When bulk Si3N4 (amorphous) is measured, the band gap is 5.0 eV (approximate value).
Task: estimate the revPBE+D3 result for the (0001) facet of beta-Si$_{3}$N$_{4}$ (7.3 Å thick layer).
Answer: calculated band gap 1.8 eV

Task: estimate the LDA result for cubic BaPbO$_{3}$.
Answer: calculated band gap 0.0 eV

Task: estimate the r2SCAN result for the (100) surface of CaNiZnP2 [I-4m2] (7.7 Å film).
Answer: calculated band gap 0.0 eV

Q: What does HSE06@PBE give for the (10-10) surface of In3AlGa2N6 [P31m] (15.2 Å film)?
A: The calculated band gap is 1.6 eV.

Task: estimate the PBE result for a thin (001)-oriented layer of GaAl$_{2}$ (parent-cubic {111} orientation, with a thickness of about 9 Å).
Answer: calculated band gap 0.0 eV

Task: estimate the PBEsol result for W$_{2}$Ni [#139].
Answer: calculated band gap 0.0 eV

Q: What does PBE give for KBiAlTaO$_{6}$ [#99]?
A: The calculated band gap is 2.1 eV.

Task: estimate the PW91 result for the (001) surface of TiGeSi [C2/c] (8.7 Å film).
Answer: calculated band gap 0.0 eV

Experimentally, bulk In2O3 (corundum (α), R-3c) has an optical gap of 3.7 eV.
Q: What does rev-vdW-DF2 give for the (0001) surface of corundum-type In2O3 [R-3c] (7.4 Å film)?
A: The calculated band gap is 1.5 eV.

Q: What does PBE0+D3(BJ) give for Sr2ZrSnO6 [P4/mmm]?
A: The calculated band gap is 5.1 eV.

In experiments on bulk Pt0.5Ni0.5 (alloy, disordered fcc, Fm-3m), the band gap is 0 eV (a metal, no gap).
Task: estimate the r2SCAN result for the (1 0 1) facet of L10 NiPt (8.7 Å thick layer).
Answer: calculated band gap 0.0 eV

Task: estimate the r2SCAN result for HfTa$_{2}$Si$_{9}$C$_{12}$ [#157].
Answer: calculated band gap 0.0 eV

In experiments on bulk Hf (hcp, P63/mmc), the band gap is 0 eV (a metal, no gap).
Q: What does PBE give for the (0001) facet of α-Hf (17.7 Å thick layer)?
A: The calculated band gap is 0.0 eV.

Task: estimate the revPBE+D3 result for the (11$\bar{2}$0) facet of KMgAs [#186] (4.5 Å thick layer).
Answer: calculated band gap 1.4 eV

Measurements on GaS (hexagonal layered, P63/mmc) find an optical gap of 3.02 eV (few layers, film, 2 layers, UV-visible absorption spectroscopy).
Task: estimate the HSE06@PBE result for a sheet of β-GaS [P63/mmc] (1 layer).
Answer: calculated band gap 3.3 eV

Measurements on bulk Sb2Se3 (orthorhombic, Pnma) find a band gap of 1.2 eV (0 K, approximate).
Task: estimate the HSE06@PBE result for a freestanding sheet of Sb$_{2}$Se$_{3}$ [#62] (number of layers: 2).
Answer: calculated band gap 1.2 eV

As measured, SnO (P4/nmm) has an optical gap of 4.2 eV (nanostructure, 1 layer, electron energy-loss onset).
Task: estimate the r2SCAN+rVV10 result for a freestanding sheet of α-SnO (number of layers: 4).
Answer: calculated band gap 0.4 eV

Task: estimate the PBEsol result for Hf2ZrCN [R3m].
Answer: calculated band gap 0.0 eV

Task: estimate the HSE06 result for ordered GaTe$_{0.25}$S$_{0.25}$Se$_{0.5}$ [#156].
Answer: calculated band gap 1.4 eV

Measurements on Ga0.2Al0.8Sb (alloy, F-43m) find a band gap of 1.49 eV (300 K, cast ingot, p-type 8.6e17 to 2.8e18 cm-3, optical).
Task: estimate the PBE0@PBE result for ordered Ga$_{0.2}$Al$_{0.8}$Sb [#44].
Answer: calculated band gap 2.1 eV

Task: estimate the r2SCAN result for the (11$\bar{2}$0) facet of ordered In$_{0.8}$Al$_{0.2}$As$_{0.4}$Sb$_{0.6}$ [#160] (4.5 Å thick layer).
Answer: calculated band gap 1.6 eV

In experiments on Bi2Te3 (R-3m), the band gap is 0.1 eV (film, 2 layers, Scanning tunnelling spectroscopy).
Task: estimate the PBEsol0 result for a freestanding sheet of Bi$_{2}$Te$_{3}$ [#166] (number of layers: 3).
Answer: calculated band gap 1.3 eV

Task: estimate the PBEsol result for Ge3Si [R3m].
Answer: calculated band gap 0.3 eV

Q: What does HSE06+D3(BJ) give for the (11-20) surface of RbKH2 [R-3m] (4.1 Å film)?
A: The calculated band gap is 3.3 eV.

Task: estimate the PBEsol result for InGaAl3B3N8 [Pm].
Answer: calculated band gap 2.3 eV

In experiments on GaN (P63mc), the band gap is 3.36 eV (bulk).
Task: estimate the GW (G₀W₀@PBE) result for rock-salt GaN [Fm-3m].
Answer: calculated band gap 1.5 eV

As measured, GaAlO3 (alloy, R-3c) has a band gap of 6.45 eV (film, XPS energy-loss onset).
Task: estimate the HSE06@PBE result for the (0001) surface of GaAlO3 [R-3] (13.4 Å film).
Answer: calculated band gap 5.3 eV

Task: estimate the PBEsol result for the (0 1 0) facet of Pb$_{4}$SnSe$_{5}$ [#166] (4.3 Å thick layer).
Answer: calculated band gap 1.3 eV

Q: What does optB88-vdW give for the (0 0 1) facet of B20 RhSn (10.2 Å thick layer)?
A: The calculated band gap is 0.0 eV.

Task: estimate the HSEsol result for YInV$_{2}$O$_{8}$ [#82].
Answer: calculated band gap 3.5 eV

Task: estimate the revPBE result for the (1 1 0) facet of TiCo$_{2}$Al$_{2}$ [#107] (4.0 Å thick layer).
Answer: calculated band gap 0.0 eV

Q: What does r2SCAN give for a (0001) film of HfSn2 (about 13 Å thick)?
A: The calculated band gap is 0.0 eV.